First-principles data

DFT (PBEsol) run on orthorhombic nickel silicide NiSi (Pmmn) (remark: without LO-TO splitting) finished: ω_max(Γ) = 418 cm⁻¹ [observed: NiSi (Pnma): highest zone-centre phonon 398 cm⁻¹ (film, Raman scattering at room temperature)]
DFT (PBEsol) run on tetragonal silver palladium hydride Ag₂PdH₄ (I4/mmm) (remark: without LO-TO splitting) finished: ω_max(Γ) = 1657 cm⁻¹
PET-OMat-S (machine-learned potential) run on tetragonal Fe₂CoPd intermetallic (P4/mmm), lattice fixed to that of Fe₂CoNi (remark: without LO-TO splitting) finished: ω_max(Γ) = 270 cm⁻¹
DFT (PBE) run on CdCr₂S₄ thiospinel, +1.5% biaxial strain parallel to (001) (remark: without LO-TO splitting) finished: ω_max(Γ) = 360 cm⁻¹ [observed: unstrained CdCr2S4 (cubic spinel, Fd-3m): highest zone-centre phonon 396 cm⁻¹ (single crystal, Raman scattering)]
DFT (r2SCAN) run on α-CuAlCl₄ (remark: without LO-TO splitting) finished: ω_max(Γ) = 513 cm⁻¹
PBE+D4 run on rock-salt AgCl (Fm-3m), on the lattice of AgBr (remark: without LO-TO splitting) finished: ω_max(Γ) = 55 cm⁻¹ [observed: unstrained AgCl (Fm-3m): highest zone-centre phonon 119 cm⁻¹ (25 K, far-infrared reflection)]
rigid-ion Morse (force field) run on rutile GeO₂, -3.6% uniaxial strain parallel to [001] (remark: without LO-TO splitting) finished: ω_max(Γ) = 987 cm⁻¹ [observed: unstrained GeO2 (rutile, P42/mnm): highest zone-centre phonon 870 cm⁻¹ (single crystal, nonpolarized backscattering Raman)]
PET-OMat-S (machine-learned potential) run on GaTaC2 (P63mc) (remark: without LO-TO splitting) finished: ω_max(Γ) = 784 cm⁻¹
BLYP+D3 run on zinc telluride ZnTe (remark: without LO-TO splitting) finished: ω_max(Γ) = 181 cm⁻¹ [observed: highest zone-centre phonon 177 cm⁻¹ (zinc blende, single crystal, 300 K, off-resonance Raman)]
PET-MAD-S 1.6 (machine-learned potential) run on trigonal Hg₂Mg₄Se₃Te₃ (P3m1) (remark: without LO-TO splitting) finished: ω_max(Γ) = 313 cm⁻¹
SevenNet-l3i5 (machine-learned potential) run on rhombohedral bismuth scandium iron oxide Bi₂ScFeO₆ (R3) (remark: without LO-TO splitting) finished: ω_max(Γ) = 612 cm⁻¹
PBE+D3(BJ) run on α-PtO₂ (P3̄m1), +1.2% biaxial strain parallel to (0001) (remark: without LO-TO splitting) finished: ω_max(Γ) = 547 cm⁻¹ [observed: unstrained PtO2 (α, P-3m1): highest zone-centre phonon 560 cm⁻¹ (Eg, highest of Raman-active modes only, Raman scattering)]